Computed values

crystal, symmetry, case, functional, result, experimental value
HgZn₃Te₄, "P3m1, no. 156", -, PBEsol+U, calculated lowest direct bandgap 0.551 eV, -
Ba₃Sn₂O₇, "Cmmm, no. 65", ε_biax = -1% in the (001) plane, DD-RSH-CAM, calculated lowest direct bandgap 5.019 eV, -
SiSn, "P6₃mc, no. 186", ε_biax = -1% in the (0001) plane, DSH, calculated lowest direct bandgap 1.076 eV, -
Mg₂HfTiN₄, "P2/m, no. 10", -, WC, calculated lowest direct bandgap 0.565 eV, -
Na2Ga2OSe3, C2, "+1% uniaxial strain along [010], other dimensions held", PBEsol+D3(BJ), calculated lowest direct bandgap 1.871 eV, -
TiMnRhSn, "F-43m, no. 216", -, DFT-HSE06, calculated lowest direct bandgap 1.369 eV; reciprocal of the direction-averaged inverse hole effective mass 0.397 m_e; arithmetic mean of the Voigt and Reuss shear moduli 122.1 GPa; E_VRH 305.0 GPa; C11 345.2 GPa; C12 130.7 GPa, -
Ga₆P₃As₂Sb, "P-4m2, no. 115", -, HISS, calculated lowest direct bandgap 1.699 eV, -
Sb₂S₂Se, "R-3m, no. 166", ε_biax = -2.25% in the (0001) plane, r2SCAN+D3(BJ), calculated lowest direct bandgap 0.707 eV, "Sb2S2Se (alloy, Pnma): band gap 1.42 eV (film, optical transmission)"
Mg₄SeTe₃, "R3m, no. 160", -, DSH, calculated lowest direct bandgap 3.539 eV, -
Be₂Zn₂TeSe₃, "Pm, no. 6", ε_biax = -2% in the (100) plane, DFT-PBEsol, calculated lowest direct bandgap 1.350 eV, -
SnH4, C2/c, -, DD-RSH-CAM, calculated lowest direct bandgap 8.778 eV, -
BeMgZn₂S₄, "P-42m, no. 111", -, DFT-HSE06, calculated lowest direct bandgap 4.126 eV, -